We ran optPBE-vdW on hexagonal BaKMo6Te6 (space group P-6, #174) and found that its density of states within about 0.4 eV of the Fermi level is 0.341 states/eV per atom.
We ran DFT (LDA) on monoclinic Mo3ReS6Te2 (space group Cm, #8) (at 6 GPa) and found that its density of states within about 0.4 eV of the Fermi level is 0.249 states/eV per atom.
We ran DFT-r2SCAN on tetragonal BP3Ta8 (space group P422, #89) and found that its density of states within about 0.4 eV of the Fermi level is 0.492 states/eV per atom.
We ran DFT-r2SCAN on Ru3Cu2Co7 (space group P3m1) (on the lattice of Ru3Al2Co7) and found that its density of states within about 0.4 eV of the Fermi level is 0.885 states/eV per atom, its spin polarisation near the Fermi level is -34.98 % and its largest spin moment on one atom is 1.883 μB.
When NbMoSe4 (space group Amm2) is calculated with GFN1-xTB (tight binding) (remark: doubtful: it relaxed to a cell whose proportions differ from the given one's by over 8%), the density of states within about 0.4 eV of the Fermi level is 0.588 states/eV per atom and the energy relative to the Pmmn order is 49.52 meV/atom.
When hematophanite (ClFe3O8Pb4) (at 6 GPa) is calculated with DFT-PBEsol, the density of states within about 0.4 eV of the Fermi level is 0.419 states/eV per atom, the spin polarisation near the Fermi level is -67.09 % and the largest spin moment on one atom is 3.293 μB. Experimentally, ClFe3O8Pb4 (P4/mmm) at ambient pressure has an ordered moment of 3.94 μB (for Fe, 10 K, neutron powder diffraction).
When LaTlS2 (space group P2/m) (P2/m order with 67% unlike pairs) is calculated with mTASK, the density of states within about 0.4 eV of the Fermi level is 0.159 states/eV per atom.
When hexagonal AuNi3Sn2 (space group P63/mmc, #194) (-0.75% biaxial strain in the (0001) plane) is calculated with vdW-DF2, the density of states within about 0.4 eV of the Fermi level is 0.520 states/eV per atom.
We ran optB86b-vdW on orthorhombic Ru6Ti5W (space group Cmmm, #65) and found that its density of states within about 0.4 eV of the Fermi level is 0.819 states/eV per atom.
We ran TASK on orthorhombic GePtZr (space group Pnma, #62) (+1% biaxial strain in the (001) plane, other dimensions held) and found that its density of states within about 0.4 eV of the Fermi level is 0.201 states/eV per atom.
We ran DFT-r2SCAN on orthorhombic lanthanum copper oxide (La2CuO4) (space group Cmce, #64) (+0.75% shear strain between [001] and [100]) and found that its density of states within about 0.4 eV of the Fermi level is 0.142 states/eV per atom, its energy relative to the unstrained cell is 0.229 meV/atom and its shear stress is 0.716 GPa.
When trigonal Mo2S10Sn2V (space group P-3m1, #164) is calculated with DFT (LDA), the density of states within about 0.4 eV of the Fermi level is 0.448 states/eV per atom, the spin polarisation near the Fermi level is 29.51 % and the largest spin moment on one atom is 1.379 μB.
When MoWPt4Si6 (space group Pm) is calculated with DFT (LDA), the density of states within about 0.4 eV of the Fermi level is 0.222 states/eV per atom.
We ran r²SCAN+rVV10 on monoclinic CN5NbTiW4 (space group Pm, #6) and found that its density of states within about 0.4 eV of the Fermi level is 0.302 states/eV per atom.
We ran mBEEF on monoclinic Ca3Cu3Ga6SiSn2 (space group C2, #5) (at 9 GPa) and found that its density of states within about 0.4 eV of the Fermi level is 0.207 states/eV per atom.
We ran SCAN+rVV10 on tetragonal CoIn3 (space group P42/mnm, #136) and found that its density of states within about 0.4 eV of the Fermi level is 0.411 states/eV per atom.